Calculated properties

Calculations on CdZnF4 (Cmmm) with GGA-PBEsol yield a unit-cell edge length a of 6.954 Å, a b lattice parameter of 7.005 Å, a c-axis lattice parameter of 3.301 Å, a mass density of 5.242 g cm⁻³, a mean distance to the closest neighbouring atom of 2.062 Å and a minimum first-shell coordination distance d_min of F of 1.993 Å.

Calculations on rock-salt ZnO (initial structure: C2/c) with AM05 yield an energy relative to the P42/mmc phase of -201.8 meV/atom.

With GGA-PBEsol, we obtain for Y5GaN6 (P-6m2) a hole eff. mass (directional harmonic avg.) of 0.305 m_e, an isotropic shear modulus μ (Hill approximation) of 43.45 GPa, a polycrystalline Young's modulus (Hill) of 117.9 GPa and an isotropic Poisson ratio (VRH) of 0.357.

With GFN1-xTB (tight binding), we obtain for TaMo3S4Se4 (P3m1) ((0001)-plane biaxial strain: +2%) (remark: doubtful: it relaxed to a cell whose proportions differ from the given one's by over 8%) a density of states N(E) averaged over approximately E_F ± 0.4 eV of 0.282 states/eV per atom, a strain-induced change in total energy of 8.042 meV/atom and a mean in-plane normal stress in the tension-positive convention of 3.278 GPa.

With r²SCAN, we obtain for ErTlSeTe (R3m) a density of states N(E) averaged over approximately E_F ± 0.2 eV of 0.207 states/eV per atom, a mean Fermi velocity ⟨v_F⟩ of 0.974 10⁵ m/s, a DOS spin polarization near E_F of -67.22 % and a highest spin moment of any atom of 2.920 μ_B.

With rev-vdW-DF2, we obtain for Ge (P63/mmc) a density of states N(E) averaged over approximately E_F ± 0.2 eV of 0.441 states/eV per atom.

With LAK, we obtain for BiPSe4 (Cmcm) a hole eff. mass (directional harmonic avg.) of 0.977 m_e.

Calculations on W4CoAg (R-3m) with PET-OMat-S (machine-learned potential) yield an E_f of 0.78 eV/atom.

Calculations on Pb2YNbO6 (Fm-3m) with GGA-PBEsol yield an E_f of -2.33 eV/atom.

Calculations on FeB-type TiSi (Pnma) with SevenNet-l3i5 (machine-learned potential) yield a volume per atom of 14.9 A^3/atom.

With GGA-PBE, we obtain for Cd3F2Br2Cl2 (Fmmm) (+1% uniaxial strain along [001]) a first-shell F bond distance (max.) of 2.154 Å and an average transverse strain of -0.262 %.

Calculations on monoclinic AlNbO4 (-4.5% (001) biaxial strain, out-of-plane dimension fixed) with SevenNet-l3i5 (machine-learned potential) (remark: without LO-TO splitting) yield a highest-frequency Γ mode without LO–TO splitting of 980 1/cm.

With MACE-MPA-0 (machine-learned potential), we obtain for GaAlS3 (Cm) a bulk modulus K of 73 GPa.

Calculations on Ti2MoPt (Fm-3m) with GGA-PBE yield a mean Fermi velocity ⟨v_F⟩ of 3.414 10⁵ m/s.

With GGA-PBE, we obtain for LiAgF2 (R-3m) (-2% axial strain in the [1-100] direction) (remark: without LO-TO splitting) a highest-frequency Γ mode without LO–TO splitting of 460 1/cm.

With r²SCAN, we obtain for TiTaGe2Si2 (F222) a density of states N(E) averaged over approximately E_F ± 0.2 eV of 0.269 states/eV per atom.

Calculations on VMoGe4 (P21/m) (-3% uniaxial strain along [100]) with r²SCAN yield a density of states N(E) averaged over approximately E_F ± 0.4 eV of 0.412 states/eV per atom.

Calculations on Li2Br3 (R-3c) with GGA-PBE yield an E_f of -1.18 eV/atom.

Calculations on a sheet of GaTe (+1.6% biaxial strain in its plane) with LDA yield a lowest optical-branch frequency at the BZ center (negative for an imaginary mode) of 42.78 1/cm.

Calculations on ordered Sr0.5Ca0.5O (R-3m) (ε = +2.4% along [0001], all other strain components zero) with GGA-PBE yield a mean distance to the closest neighbouring atom of 2.505 Å, a minimum first-shell coordination distance d_min of Ca of 2.482 Å and a first-shell Ca bond distance (max.) of 2.482 Å.

Calculations on Al5NP4 (Imm2) with GFN1-xTB (tight binding) (remark: without LO-TO splitting) yield a highest-frequency Γ mode without LO–TO splitting of 471 1/cm.

With PBE0, we obtain for Mn2P2O7 (C2/m) (initial structure: C2/m) a calculated band gap of 5.34 eV.

With HSE06@PBE, we obtain for InGaAlN3 (Cc) a calculated band gap of 2.89 eV.

With WC, we obtain for ScGaB2N4 (Amm2) a calculated min. direct gap of 1.979 eV.

With r²SCAN+rVV10, we obtain for TlI (Fm-3m) a calculated min. direct gap of 2.283 eV. Experimentally, TlI (Cmcm) has a band gap of 2.87 eV (single crystal, 2 K, polarised reflectance).

Calculations on a freestanding sheet of Nb3SnSe2S6 (+3% in-plane biaxial strain) with GGA-PBEsol yield a strain-induced change in total energy of 13.98 meV/atom and a mean in-plane stress (σ_xx + σ_yy)/2 (negative in compression) of 2.122 N/m.

With vdW-DF-cx, we obtain for WReS4 (P21/m) (pressure: 6 GPa) a volume per atom of 16.3 A^3/atom.

Calculations on PbSbAsO6 (P312) ((0001)-plane biaxial strain: +1.2%) with GGA-PBEsol yield a unit-cell edge length a of 5.213 Å, a c-axis lattice parameter of 5.342 Å, a mass density of 6.603 g cm⁻³, a mean distance to the closest neighbouring atom of 1.974 Å, a minimum first-shell coordination distance d_min of Sb of 2.017 Å and a first-shell Sb bond distance (max.) of 2.017 Å.

With PET-OMat-S (machine-learned potential), we obtain for AgIn2Bi (P4/mmm) (remark: without LO-TO splitting) a highest-frequency Γ mode without LO–TO splitting of 86 1/cm.

With MACE-MPA-0 (machine-learned potential), we obtain for ordered PbS0.2Te0.8 (I4/mmm) ((001)-plane biaxial strain: -1%) a volume per atom of 33.3 A^3/atom.

Calculations on Si2GeO6 (C222) (pressure: 2.5 GPa) with GGA-PBEsol yield a change in cell volume of -2.082 %.

With HSEsol, we obtain for SnGe2Se3 (Cm) (sheared by +1.5% between the [001] and [010] axes) a calculated min. direct gap of 0.418 eV.